| Compound | Symmetry | Case | Functional | Remark | Result | lab value |
|---|---|---|---|---|---|---|
| monoclinic Pt7Rh2La3 | C2/m, monoclinic | Xe_i (q = 0), 36 atoms per supercell | HSE06 | - | electronic DOS in a window of about ±0.4 eV centered on the Fermi energy 0.493 states/eV per atom | - |
| orthorhombic AlGa2Sb3(100) surface | Cmc21, orthorhombic | slab thickness = 19.4 Å | HSEsol | - | E_vac − E_VBM 4.96 eV | - |
| monoclinic Al7Ti4Ge | C2, monoclinic | two widely spaced dopants | LDA | doubtful: it includes the strain energy of another functional's geometry | E(pair) − E(isolated defects) 0.103 eV | - |
| tetragonal Au3MnTi4 | P4/mmm, tetragonal | - | MS0 | - | electronic DOS in a window of about ±0.4 eV centered on the Fermi energy 0.676 states/eV per atom; spin polarization near the Fermi level 2.06 %; largest single-site spin moment (m_max) 0.702 Bohr magnetons | - |
| Tl2ZnF4 | I4/mmm | (100) surface, 10.3 Å film | HSE06 | - | E_vac − E_VBM 6.88 eV | - |
| Sn2Si5C6Ge | P1 | neutral Ge-on-Si antisite (site 3 of 5), 28-atom cell | r2SCAN | - | electronic DOS in a window of about ±0.4 eV centered on the Fermi energy 0.091 states/eV per atom | - |
| orthorhombic Al5GaP3Sb3 | Pmm2, orthorhombic | v_Al (q = 0) (next to 4 P), 24-atom simulation cell, with respect to the elemental phases | HSE06 | doubtful: it includes the strain energy of another functional's geometry | energy of formation 5.07 eV | - |
| orthorhombic Cd2BeSeTe2 | Imm2, orthorhombic | - | r2SCAN | - | average volume per atom 28.5 Å3/atom | - |
| CsCl-type CoSi | Pm-3m | Cu substituting for Co, 1 in 16 | MS-B86bl | doubtful: it includes the strain energy of another functional's geometry | substitutional energy 1.97 eV | - |
| 2H-NbS2 | P63/mmc | Sc substituting for Nb, 25% Sc | rMS-RPBEl | - | electronic DOS in a window of about ±0.4 eV centered on the Fermi energy 0.669 states/eV per atom | - |
| cubic AuNb3 | Pm-3n, cubic | In_Au, sublattice concentration 1/8 | SG4 | - | substitutional energy 0.44 eV | - |
| rhombohedral AlGa2Ni4Y(11-20) surface | R-3m, rhombohedral | slab thickness = 8.0 Å | HSE06 | - | theoretical E_g 0.00 eV | - |
| Na4TiO4 | P-1 | neutral Na vacancy (site 1 of 4), 36-atom cell | r2SCAN | - | avg. 1NN radial relaxation around the defect (+ outward, − inward) 0.133 Å; maximum host-atom displacement 0.180 Å | - |
| epsilon-indium sulfide | - | As_S, sublattice concentration 1/18 | HSEsol | - | theoretical widest band gap in the vicinity of the Fermi level 0.499 eV; theoretical E_LUMO − E_HOMO 0.499 eV; cell spin magnetic moment 1 Bohr magnetons; largest single-site spin moment (m_max) 0.323 Bohr magnetons | undoped In2S3 (beta, tetragonal, I41/amd): band gap = 2.0 eV (single crystal, optical absorption) |
| rhombohedral Al6AuLa2Ge4(10-11) surface | R-3m, rhombohedral | slab thickness = 3.7 Å | PBEsol | - | specific surface energy 1.09 J/m^2 | - |
| Al3As2Sb | Pm | neutral Sb vacancy (site 1 of 2), 48-atom cell | r2SCANh | doubtful | theoretical widest band gap in the vicinity of the Fermi level 0.810 eV | - |
| rhombohedral AlGa3N2P2(11-20) surface | R3m, rhombohedral | slab thickness = 3.5 Å | HSE06 | - | E_vac − E_VBM 6.38 eV | - |
| tetragonal W4V5Nb | P4/mmm, tetragonal | - | PBEsol | - | elastic stiffness constant C33 366.8 GPa; elastic stiffness constant C44 42.86 GPa; ν (Hill average) 0.389; longitudinal sound speed in the polycrystalline material 5.076 km s⁻¹; polycrystalline shear wave velocity 2.165 km s⁻¹; θ_D^el 299.7 K | - |
| orthorhombic Cd3STe2 | Imm2, orthorhombic | P_S, sublattice concentration 1/5 | r2SCAN | - | a 4.447 Å; b 13.44 Å; lattice parameter c 6.342 Å; mean dopant–neighbour distance over the 4 closest atoms 2.506 Å; lattice volume change on a per-atom basis -0.124 % | - |
| rhombohedral CuAgF6(11-20) surface | R-3, rhombohedral | slab thickness = 13.1 Å | HISS | doubtful: it includes the strain energy of another functional's geometry | specific surface energy 0.62 J/m^2 | - |
| rock-salt niobium carbide | Fm-3m, cubic | N_C, 25% N-doped | PBEsol | - | electronic DOS in a window of about ±0.4 eV centered on the Fermi energy 0.391 states/eV per atom | - |
| tetragonal ZnAu2Ca2(100) surface | P4/mbm, tetragonal | slab thickness = 3.7 Å | r2SCAN | - | mean nearest-neighbor separation 2.686 Å; slab thickness between the outermost nuclei 2.660 Å; shortest interatomic contact 2.541 Å | - |
| Pb4AsI5 | C2/m | (100) surface, 9.6 Å film | LAK | - | E_vac − E_VBM 5.10 eV | - |
| monoclinic Sn7ZrPt8 | C2/m, monoclinic | small pair separation | r2SCAN | - | minimum distance between the two zirconium atoms 3.687 Å | - |